With DFT (PBEsol), we obtain for Ba<sub>2</sub>ZrPbO<sub>6</sub> (P4/mmm) (under uniaxial strain of +3% in the [001] direction) a theoretical band gap of 0.23 eV.
Calculations on Ba<sub>2</sub>CuTe<sub>3</sub> (P-6) (6 GPa) with DFT (PBEsol) yield a theoretical band gap of 0.00 eV.
Calculations on a sheet of PbF4 with PBE0 yield a theoretical band gap of 5.10 eV.
With WC, we obtain for LaLuO<sub>3</sub> (P3m1) (under biaxial strain of +2% in the (0001) plane) a theoretical band gap of 3.63 eV. In experiments on LaLuO3 (Pnma), the optical gap is 5.6 eV (at an unstated temperature, on a single crystal).
With DFT-LDA, we obtain for rock-salt HfN (Fm-3m) (10 GPa) a theoretical band gap of 0.00 eV. When HfN (Fm-3m) at ambient pressure is measured, the band gap is 0 eV (a metal, no gap).
Calculations on ordered Hf<sub>0.25</sub>Zr<sub>0.75</sub>O<sub>2</sub> (C222) (under biaxial strain of +1.5% in the (100) plane) with HSE06@PBE yield a theoretical band gap of 6.05 eV.
With DFT (PBEsol), we obtain for AgAuS (Cmcm) a theoretical band gap of 0.39 eV.
Calculations on Pb<sub>2</sub>ZrSnO<sub>6</sub> (Pmm2) with r2SCAN meta-GGA yield a theoretical band gap of 2.80 eV.
With r2SCAN meta-GGA, we obtain for LiF (Fm-3m) a theoretical band gap of 10.35 eV. Experiment gives it a band gap of 14.4 eV.
Calculations on a 2D sheet of GeSSe with MS2 yield a theoretical band gap of 0.43 eV.
Calculations on berthierite (FeSb2S4) (Pnma) (-2.4% biaxial strain in the (001) plane) with PBE0 yield a theoretical band gap of 2.16 eV.
With DFT (PBEsol), we obtain for TaNbO<sub>5</sub> (P2<sub>1</sub>/m) (+2.25% [001]/[010] shear strain) a theoretical band gap of 2.08 eV.
Calculations on Hf<sub>2</sub>ZrTiO<sub>8</sub> (Pmm2) with DFT (PBE) yield a theoretical band gap of 2.37 eV.
With HSE06@PBE, we obtain for TlAlZr<sub>2</sub>O<sub>6</sub> (Amm2) a theoretical band gap of 3.75 eV.
With DFT (PBEsol), we obtain for CaLa2TiO6 (P21/c) (-0.75% uniaxial strain along [010]) a theoretical band gap of 3.26 eV.
With HSE06@PBE, we obtain for anti-Ruddlesden-Popper Ca<sub>4</sub>Sb<sub>2</sub>O a theoretical band gap of 1.69 eV.
With PBEsol+D3(BJ), we obtain for PbSnSb<sub>2</sub> (R3m) a theoretical band gap of 0.00 eV.
With HSE06@PBE, we obtain for SnSiGe<sub>2</sub>O<sub>8</sub> (P-1) a theoretical band gap of 3.78 eV.
Calculations on CdZn<sub>5</sub>O<sub>6</sub> (Cm) (under biaxial strain of -3% in the (010) plane) with HSE06@PBE yield a theoretical band gap of 2.08 eV.
With DFT (PBEsol), we obtain for AlZr<sub>2</sub>NbO<sub>8</sub> (I-4) (-3% axial strain along [001] at fixed cross-section) a theoretical band gap of 2.86 eV.
Calculations on ordered Al<sub>0.25</sub>In<sub>0.75</sub>N (Cm) (under biaxial strain of -2.25% in the (010) plane) with HSE06 hybrid DFT yield a theoretical band gap of 1.64 eV.
Calculations on RuNi2 (Amm2) with DFT-LDA yield a theoretical band gap of 0.00 eV.
Calculations on a 2D sheet of H<sub>2</sub>MnO<sub>2</sub> (-1% equibiaxial in-plane strain) with HSE06 hybrid DFT yield a theoretical band gap of 1.74 eV.
Calculations on SnMo<sub>3</sub>S<sub>8</sub> (Imm2) with PBE+D3(BJ) yield a theoretical band gap of 0.00 eV.